DFT results

## ZrNbCr4 in F-43m
HSE results
remark: without LO-TO splitting
highest phonon wavenumber at q = 0 (without LO–TO splitting): 383 1/cm

## Ga6P2AsSb3 in P3m1, +2.4% uniaxial strain along [0001]
LC-ωPBE results
calculated lowest direct bandgap: 4.380 eV

## MnCo5Sb in P4/mmm
PBEsol+SOC results
highest atom-resolved orbital moment m_L in absolute value: 0.020 Bohr magnetons

## HfNbZnIn in P4mm
mBEEF results
E_f: -0.15 eV/atom

## Ti3MoWAl in I4/mmm
HISS results
calculated band gap E_g: 0.00 eV

## ordered Hg0.6Mg0.4Se in R3m
GGA-PBEsol results
E_f: -0.60 eV/atom

## CdZn4SeTe4 in R3m
HISS results
stiffness matrix element C13: 30.54 GPa
stiffness matrix element C33: 99.65 GPa
stiffness matrix element C44: 20.94 GPa
Poisson's ratio from the Hill-averaged bulk and shear moduli: 0.298
longitudinal sound speed in the polycrystalline material: 3.857 km s⁻¹
shear sound speed (polycrystalline): 2.070 km s⁻¹

## Zr2Cu4Si3Ge in Amm2
GGA-PBEsol results
remark: doubtful: it relaxed to a cell whose proportions differ from the given one's by over 8%
longitudinal sound speed in the polycrystalline material: 5.947 km s⁻¹
shear sound speed (polycrystalline): 3.142 km s⁻¹
Debye temperature from elastic wave velocities: 430.8 K

## CaHg2Zn2S5 in R3m
r²SCAN results
E_f: -0.86 eV/atom

## Mg2AgInSe4 in I-42m
r²SCAN results
electron band mass: 0.17 m₀

## HfZrGe2O8 in Cm
rev-vdW-DF2 results
directionally averaged hole effective mass (harmonic mean): 3.583 m₀

## CuPbAsO4 in P-1, +1.5% (001) biaxial strain, out-of-plane dimension fixed
GGA-PBEsol results
lowest q = 0 optical phonon frequency ν_opt (minus sign if imaginary): 45.08 1/cm
average electronic part of the relative permittivity: 4.698
directionally averaged long-wavelength refractive index: 2.168

## NiAl2 in Immm
GGA-PBEsol results
remark: without LO-TO splitting
highest phonon wavenumber at q = 0 (without LO–TO splitting): 454 1/cm

## Sr2CaSSe2 in C2/c
PET-OMat-S (machine-learned potential) results
shear sound speed (polycrystalline): 2.754 km s⁻¹
Debye temperature from elastic wave velocities: 296.9 K

## AlAs in P4/nmm
rev-vdW-DF2 results
lowest q = 0 optical phonon frequency ν_opt (minus sign if imaginary): 104.1 1/cm

## rock-salt CaO, +0.8% biaxial strain parallel to (111)
r²SCAN+D3(BJ)-ATM results
remark: without LO-TO splitting
highest phonon wavenumber at q = 0 (without LO–TO splitting): 283 1/cm
experiment: unstrained CaO (Fm-3m): highest zone-centre phonon 311 cm⁻¹